| formula | space group | system | method | remark | result | experiment |
|---|---|---|---|---|---|---|
| WC-type ZrS | P-6m2 | (10-10) biaxial strain, ε = +2% | HSE | - | volume 18.0 Å³ per atom | unstrained ZrS (P4/nmm): volume 19.88 Å³/atom (diffraction) |
| LiLaNBr | R3m | - | HSE | - | calculated smallest direct gap 3.329 eV; hole mass (harmonic mean over directions) 1.108 m_e | - |
| V3Mo2 | I4/mmm | cell parameters taken from Ti3Mo2 | r²SCAN | - | mean distance to the nearest neighbour 2.734 Å; mean distance from the V site to its 14 nearest neighbours 2.946 Å | - |
| BeZn5S6 | P3m1 | - | GGA-PBEsol | doubtful | mean lattice thermal conductivity at 300 K 22.48 W/(m K); lattice thermal conductivity across the c axis at 300 K 24.45 W/(m K); mean lattice thermal conductivity at 300 K with a single isotope of each element 24.40 W/(m K) | - |
| Ba4PBr5 | Immm | - | EV93 | - | electron effective mass 0.59 electron masses | - |
| hcp Ir | - | - | TM | - | calculated band gap 0.00 eV | Ir (phase not stated): band gap 0 eV (metallic, no gap) |
| Ni4Au | R-3m | under an applied pressure of 2 GPa | EAM (force field) | without LO-TO splitting | highest zone-center phonon 296 cm⁻¹ | - |
| ZrTa5Pt2 | P-4m2 | cell parameters taken from TiTa5Pt2 | r²SCAN | - | resistivity from phonons at 300 K (in the basal plane) 122.1 μΩ cm; resistivity from phonons at 300 K (along c) 76.91 μΩ cm; electron-phonon coupling constant λ 0.661; electrons' mean free path at 300 K 3.265 nm | - |
| SrBiPO6 | P312 | - | r2SCAN+D3(BJ) | - | hole mass (harmonic mean over directions) 4.359 m_e | - |
| IrRhAgGa | F-43m | - | HSE | - | volume 14.6 Å³ per atom | - |
| NiAs-type BaO | - | (10-10) biaxial strain, ε = -1% | PET-OMAD-S+D3(BJ) (machine-learned potential) | - | energy relative to the unstrained cell 1.613 meV/atom; mean in-plane stress, positive in tension -1.310 GPa | - |
| K2Na2SnO4 | C2/m | - | r2SCAN+D3(BJ) | - | static dielectric constant 7.9 | - |
| AgCu2SbTe4 | I-42m | (110) biaxial strain, ε = -0.75% | r²SCAN | - | density of states within about 0.2 eV of the Fermi level 0.160 states/eV per atom; energy relative to the unstrained cell 0.884 meV/atom; mean in-plane stress, positive in tension -0.646 GPa | - |
| MnZrF6 | Fm-3m | on the lattice of MnTiF6 | r²SCAN | - | largest spin moment on one atom 4.319 μB | - |
| ordered ZnSn0.5Si0.5Sb0.5P1.5 | P1 | - | GGA-PBEsol | - | volume 22.3 Å³ per atom | - |
| Sc2O2Se | P-3m1 | - | HSE | - | calculated band gap 2.17 eV | - |
| In4HfO8 | C2/m | - | r²SCAN | doubtful: two programs disagree under PBEsol | lattice constant a 13.42 Å; lattice constant c 10.35 Å | - |
| GaBr2I | P-1 | - | LDA | - | bulk modulus 12 GPa | - |
| Ti5MoN6 | P-3m1 | - | GFN1-xTB (tight binding) | - | volume 9.5 Å³ per atom | - |
| V4CrMn | P4/mmm | - | GGA-PBEsol | - | bulk modulus 232 GPa | - |
| BiSbTe2S | P2/m | - | HSE06+D3(BJ) | - | calculated band gap 0.28 eV | - |
| La3Y | Pm-3m | - | PET-OMAD-S (machine-learned potential) | - | bulk modulus 28 GPa | - |
| ordered Mg0.5Zn0.5La2N2 | Cmmm | - | GGA-PBEsol | - | transverse speed of sound in a polycrystal 3.081 km/s; elastic Debye temperature 387.7 K | - |
| NaSe2F2 | C2/m | - | r2SCAN+rVV10 | - | density of states within about 0.2 eV of the Fermi level 0.075 states/eV per atom | - |
| β-MoSi2 | P6222 | +1.8% shear strain between [1-100] and [0001] | PBEsol0 | - | calculated smallest direct gap 1.796 eV | - |
| InGaNSb | Pmn21 | - | PET-OMat-S (machine-learned potential) | doubtful: it relaxed to a cell whose proportions differ from the given one's by over 8% | lowest optical phonon at the zone centre (negative if imaginary) 33.72 cm⁻¹ | - |
| TiS | P63/mmc | strained +1.5% in shear between [11-20] and [1-100] | HSE | - | density of states within about 0.2 eV of the Fermi level 0.334 states/eV per atom; mean Fermi velocity 3.344 10⁵ m/s; energy relative to the unstrained cell 0.145 meV/atom; shear stress 0.466 GPa | - |
| VInBiF6 | P3 | - | MACE-MPA-0 (machine-learned potential) | doubtful: it relaxed to a cell whose proportions differ from the given one's by over 8%; without LO-TO splitting | highest zone-center phonon 371 cm⁻¹ | - |
| LiHS | Ama2 | cell parameters taken from LiHSe | GGA-PBEsol | - | lowest optical phonon at the zone centre (negative if imaginary) 118.8 cm⁻¹; mean electronic relative permittivity 3.026; long-wavelength refractive index (mean over directions) 1.740 | - |
| Ba4Tl3InSb4 | Cm | - | GGA-PBEsol | - | volume 36.9 Å³ per atom | - |
| Mg3Y2Lu | P4/mmm | - | PBEsol+SOC | - | calculated band gap 0.00 eV | - |
| ordered Mg0.2Cd0.2Zn0.6O | R3m | - | PET-OMat-S+D3(BJ) (machine-learned potential) | - | elastic constant C44 29.29 GPa; Poisson's ratio (Hill average) 0.365; longitudinal speed of sound in a polycrystal 5.643 km/s; transverse speed of sound in a polycrystal 2.601 km/s; elastic Debye temperature 372.1 K | - |